Simulation summary

We ran GGA-PBEsol on Ti2SiGe3 (Cm) and found that its volume is 15.2 Å³/atom.
When SrAgSCl (No. 129) is calculated with PET-OMAD-S (machine-learned potential), the volume is 21.9 Å³/atom.
When arsenic (No. 164) is calculated with rVV10, the volume is 26.0 Å³/atom. Experiment gives As (R-3m) a volume of 21.53 Å³/atom (diffraction).
We ran HISS on SrOs2O6 (P-31m) and found that its volume is 13.7 Å³/atom.
When Mg3Hf2TiIr3Al3 (No. 44) is calculated with r²SCAN, the volume is 15.9 Å³/atom.
We ran GFN1-xTB (tight binding) on 2H-carborundum (ε_biax = -0.75% in the (11-20) plane) and found that its volume is 11.2 Å³/atom. In experiments on unstrained SiC (P63mc), the volume is 10.34 Å³/atom (diffraction).
We ran SCAN on AlBN2 (No. 160) (under 10 GPa pressure) and found that its volume is 7.8 Å³/atom.
We ran HSE on TiNb3B4 (No. 25) and found that its volume is 11.1 Å³/atom.
We ran r²SCAN on Mo2Cr3Fe (R-3m) and found that its volume is 12.6 Å³/atom.
When GaB2As3 (No. 44) is calculated with PET-OMAD-S (machine-learned potential), the volume is 16.2 Å³/atom.
When SrPb4Se5 (No. 71) is calculated with MACE-MPA-0 (machine-learned potential), the volume is 30.5 Å³/atom.
When AlTe (F-43m) is calculated with LDA, the volume is 32.3 Å³/atom.
We ran LDA on BaSrZn (P4/mmm) and found that its volume is 35.8 Å³/atom.
When W2CuPt (P4/mmm) is calculated with GGA-PBEsol, the volume is 14.4 Å³/atom.
When SrLaAg2Ga2 (P-3m1) (+2.4% uniaxial strain along [11-20]) is calculated with HSE12, the volume is 25.7 Å³/atom.
We ran PET-OMat-S (machine-learned potential) on ZnCd3S2Se2 (No. 8) and found that its volume is 26.4 Å³/atom.
We ran rev-vdW-DF2 on Au2HgSnS3Te (No. 8) and found that its volume is 26.9 Å³/atom.
When TiMoSi2 (Immm) is calculated with GGA-PBEsol, the volume is 14.1 Å³/atom.
We ran PET-OMat-S (machine-learned potential) on Al3NAs2 (No. 156) and found that its volume is 18.8 Å³/atom.
When A15 Ta3Au (Pm-3n) (+1% biaxial strain in the (001) plane) is calculated with HSE12, the volume is 18.0 Å³/atom. Experimentally, unstrained Ta3Au (Pm-3n) has a volume of 17.78 Å³/atom (diffraction).
We ran GGA-PBEsol on Ba2Lu2O5 (P4/mmm) (at 8 GPa) and found that its volume is 15.7 Å³/atom.
We ran r²SCAN on BaCaIn2Al2Te8 (No. 89) and found that its volume is 35.9 Å³/atom.
We ran optPBE-vdW on K2Mg2SbBi (No. 99) and found that its volume is 33.2 Å³/atom.
When Si7C (No. 115) (ε_biax = +1% in the (001) plane) is calculated with CHGNet 0.3.0 (machine-learned potential) (remark: doubtful: it relaxed to a cell whose proportions differ from the given one's by over 8%), the volume is 17.0 Å³/atom.
When TaCu2 (No. 139) is calculated with HSEsol, the volume is 13.6 Å³/atom.
When B2 rhodium aluminide (ε_biax = -1% in the (110) plane) is calculated with rev-vdW-DF2, the volume is 13.3 Å³/atom.
When MgPt5As (No. 123) is calculated with HSE, the volume is 15.7 Å³/atom.
We ran MACE-MPA-0 (machine-learned potential) on LiBeP (No. 194) and found that its volume is 11.4 Å³/atom. In experiments on LiBeP (P4/nmm), the volume is 13.15 Å³/atom (diffraction).
When Li2NaAuO (No. 123) is calculated with MACE-MPA-0 (machine-learned potential), the volume is 15.1 Å³/atom.
We ran MS0 on HfNi2Si2 (No. 139) and found that its volume is 13.2 Å³/atom.
When cubic barium silicide (ε_biax = +1% in the (111) plane) is calculated with HSE, the volume is 25.7 Å³/atom. When unstrained BaSi2 (P-3m1) is measured, the volume is 25.20 Å³/atom (diffraction).
When Nb4Rh (No. 87) is calculated with r²SCAN, the volume is 17.1 Å³/atom.